Simulation summary

WMoSe$_{4}$ [#12] was studied in GGA-PBEsol, where its theoretical band gap equals 0.80 eV. As measured, Mo0.5W0.5Se2 (monolayer, P63/mmc) has an optical gap of 1.63 eV (monolayer, 12 K, photoluminescence).